{"formula": "Cu3Au-type Pt₃V", "case": "-1.5% biaxial strain parallel to (111)", "xc": "DFT (r2SCAN)", "magnetic moment [μB per atom]": 0.34, "measured": "unstrained Pt3V (Cu3Au type, Pm-3m): saturation moment per atom = 0.0253 μB (atomically ordered)"}
{"formula": "trigonal tellurium", "case": "pressure: 4 GPa", "xc": "r2SCAN+rVV10+SOC", "lowest optical phonon at the zone centre (negative if imaginary) [cm⁻¹]": 87.41}
{"formula": "ordered Mg₀.₅Zn₀.₅Zr₂O₅", "sg": "Amm2", "xc": "DFT-PBE", "hole mass (harmonic mean over directions) [m_e]": 3.188, "shear modulus (Hill average) [GPa]": 53.18, "Young's modulus (Hill average) [GPa]": 142.1, "Poisson's ratio (Hill average)": 0.336, "longitudinal speed of sound in a polycrystal [km/s]": 6.829}
{"formula": "antiperovskite AlTi₃N", "case": "pressure: 3 GPa", "xc": "PBEsol+U", "volume [Å³ per atom]": 13.8}
{"formula": "sodium hydride", "sg": "Fm3̄m", "case": "(001) in-plane biaxial strain of -2.25%, no out-of-plane cell relaxation", "xc": "DFT-PBE", "energy relative to the unstrained cell [meV/atom]": 3.179, "mean in-plane stress, positive in tension [GPa]": -1.804}
{"formula": "LiI", "sg": "Fm-3m", "case": "at 4 GPa", "xc": "PET-OMat-S (machine-learned potential)", "remark": "without LO-TO splitting", "highest zone-center phonon [cm⁻¹]": 205, "measured": "LiI (Fm-3m): highest zone-centre phonon = 144 cm⁻¹ (film, far-infrared transmission)"}
{"formula": "CuTi", "sg": "P6̄m2", "xc": "MACE-MPA-0 (machine-learned potential)", "remark": "without LO-TO splitting", "highest zone-center phonon [cm⁻¹]": 226}
{"formula": "Ni₄PdCo₂", "sg": "R3̄m", "case": "+1.2% biaxial strain parallel to (0001)", "xc": "DFT-PBE", "strain normal to the (0001) plane [%]": -0.752}
{"formula": "SnSiO4", "sg": "I41md", "xc": "DFT (LDA)", "static dielectric constant": 23.1}
{"formula": "YSeH", "sg": "P-6m2", "case": "-2.4% uniaxial strain along [11-20]", "xc": "PET-OMAD-S+D3(BJ) (machine-learned potential)", "remark": "without LO-TO splitting", "highest zone-center phonon [cm⁻¹]": 1232}
{"formula": "ordered Zr₀.₅Ti₀.₅I₄", "sg": "P2", "xc": "PET-OMAD-S+D3(BJ) (machine-learned potential)", "volume [Å³ per atom]": 34.0}
{"formula": "TaInC₂", "sg": "P6₃mc", "xc": "hybrid DFT (HSE06)", "computed smallest direct gap [eV]": 1.722}